DFT results

A neutral F interstitial in rhombohedral Zr3Si3N8 (R3) (supercell size: 28 atoms) was studied in DFT-PBEsol, where its calculated largest energy gap near the Fermi level equals 1.293 eV and its calculated occupied-unoccupied gap equals 0.666 eV.
InGa2AlO6 (Cm) was studied in PBE0@PBE, where its calculated largest energy gap near the Fermi level equals 4.255 eV and its calculated occupied-unoccupied gap equals 4.255 eV.
La substituting for Ba (12-fold site) in Ba3SrNb2O9 (P-3m1) (1 in 6) was studied in WC, where its calculated largest energy gap near the Fermi level equals 2.965 eV and its calculated occupied-unoccupied gap equals 0.000 eV.
Within GFN1-xTB (tight binding), w-BN (P63mc) (+1.5% biaxial strain in the (0001) plane) is found to have a calculated largest energy gap near the Fermi level of 9.336 eV and a calculated occupied-unoccupied gap of 9.336 eV. When unstrained BN (phase not stated) is measured, the band gap is 6.4 eV (300 K, indirect).
CuAu-I-type Ga2SbAs was studied in PBEsol0, where its calculated largest energy gap near the Fermi level equals 0.862 eV and its calculated occupied-unoccupied gap equals 0.862 eV. As measured, GaAs0.5Sb0.5 (alloy, F-43m) has a band gap of 0.81 eV.
trigonal SnSi4C5 (P3m1) was studied in DFT-PBE, where its calculated largest energy gap near the Fermi level equals 0.648 eV and its calculated occupied-unoccupied gap equals 0.648 eV.
A nanosheet of Sn3S2Se4 was studied in DFT-HSE06, where its calculated largest energy gap near the Fermi level equals 1.646 eV and its calculated occupied-unoccupied gap equals 1.646 eV.
Within DFT-HSE06, a neutral Cd vacancy in CdInAlO4 (Cm) (under -1.6% of biaxial strain in the (11-20) plane (on the ordered crystal's own axes), 28-atom cell) is found to have a calculated largest energy gap near the Fermi level of 1.769 eV, a calculated occupied-unoccupied gap of 0.722 eV, a cell spin magnetic moment of 2 μB and a maximum spin magnetic moment on a single atom of 0.501 μB.
A neutral Mg-on-Zn antisite (site 4 of 4) in trigonal Zn4CdMgO6 (P3m1) (supercell size: 36 atoms) was studied in HSE06@PBE, where its calculated largest energy gap near the Fermi level equals 1.821 eV and its calculated occupied-unoccupied gap equals 1.821 eV.
Within HSE06@PBE, an O dopant on a S site (site 2 of 2) in 4H-SnS2 (1 in every 16 substituted) is found to have a calculated largest energy gap near the Fermi level of 1.760 eV and a calculated occupied-unoccupied gap of 1.760 eV. In the lab, undoped SnS2 (4-layer polytype, P63mc) shows a band gap of 2.22 eV (optical absorption).
Within DFT-PBEsol, a Co dopant on a Ga site (site 2 of 2) in defect chalcopyrite Ga2ZnS4 (I-4) (1 in every 10 substituted) is found to have a calculated largest energy gap near the Fermi level of 0.902 eV and a calculated occupied-unoccupied gap of 0.000 eV.
Within DFT-HSE06, a neutral In-on-Al antisite in monoclinic AlInCu2O4 (P2/m) (supercell size: 32 atoms) is found to have a calculated largest energy gap near the Fermi level of 2.413 eV and a calculated occupied-unoccupied gap of 2.413 eV.
Within DFT-PBE, a neutral Te vacancy defect (3-fold site) in triclinic Sb4S3Te3 (P-1) (supercell size: 30 atoms) is found to have a calculated largest energy gap near the Fermi level of 0.263 eV and a calculated occupied-unoccupied gap of 0.263 eV.
Within HSE06@PBE, orthorhombic AlGa3As4 (Pmm2) is found to have a calculated largest energy gap near the Fermi level of 1.472 eV and a calculated occupied-unoccupied gap of 1.472 eV. In the lab, Ga0.75Al0.25As (alloy, F-43m) shows a band gap of 1.81 eV (film, 300 K, direct, reflectivity).
trigonal PtSnHfSe6 (P3m1) was studied in r2SCAN+rVV10, where its calculated largest energy gap near the Fermi level equals 0.392 eV and its calculated occupied-unoccupied gap equals 0.392 eV.
Within PBE+D3(BJ), rhombohedral Al4GaSb5 (R3m) is found to have a calculated largest energy gap near the Fermi level of 0.544 eV and a calculated occupied-unoccupied gap of 0.544 eV. In experiments on Al0.8Ga0.2Sb (alloy, F-43m), the band gap is 1.49 eV (300 K, cast ingot, p-type 8.6e17 to 2.8e18 cm-3, optical).
A neutral H interstitial in willemite-II Si3N4 (I-43d) (supercell size: 28 atoms) was studied in GFN1-xTB (tight binding), where its calculated largest energy gap near the Fermi level equals 4.194 eV and its calculated occupied-unoccupied gap equals 0.000 eV. Experimentally, undoped Si3N4 (Fd-3m) has a band gap of 5.05 eV.
A neutral Se vacancy (site 2 of 7) in Mg5ZnCdSe7 (Imm2) (28-atom cell) was studied in HSE06@PBE, where its calculated largest energy gap near the Fermi level equals 1.479 eV and its calculated occupied-unoccupied gap equals 1.479 eV.
Within PBE0, Al4TeSe2S (P3m1) is found to have a calculated largest energy gap near the Fermi level of 1.999 eV and a calculated occupied-unoccupied gap of 1.999 eV.
Within HSE06@PBE, a neutral O vacancy defect (site 1 of 4) in orthorhombic TaAsO5 (Pnma) (supercell size: 28 atoms) is found to have a calculated largest energy gap near the Fermi level of 4.021 eV and a calculated occupied-unoccupied gap of 4.021 eV.
Within PBE0, the neutral Ti self-interstitial in hexagonal TiBaO3 (P63/mmc) (supercell size: 30 atoms) (remark: doubtful: the moment doesn't fit the electron count, so bands are partly filled on this k-mesh) is found to have a calculated largest energy gap near the Fermi level of 1.436 eV, a calculated occupied-unoccupied gap of 0.000 eV, a cell spin magnetic moment of 1.5 μB and a maximum spin magnetic moment on a single atom of 1.239 μB. As measured, undoped TiBaO3 (tetragonal, P4mm) has a band gap of 3.3 eV.
Within DFT-HSE06, a neutral B vacancy (site 3 of 4) in AlGaB4N6 (Pm) (24-atom cell) is found to have a calculated largest energy gap near the Fermi level of 1.385 eV, a calculated occupied-unoccupied gap of 0.824 eV, a cell spin magnetic moment of 1 μB and a maximum spin magnetic moment on a single atom of 0.534 μB.
tetragonal Al4P3As (I-42m) (-0.5% biaxial strain in the (001) plane) was studied in HSE06@PBE, where its calculated largest energy gap near the Fermi level equals 2.119 eV and its calculated occupied-unoccupied gap equals 2.119 eV.
Within B3LYP, rhombohedral SnCdO3 (R32) is found to have a calculated largest energy gap near the Fermi level of 2.293 eV and a calculated occupied-unoccupied gap of 2.293 eV. As measured, SnCdO3 (Pnma) has an optical gap of 3.0 eV (at an unstated temperature).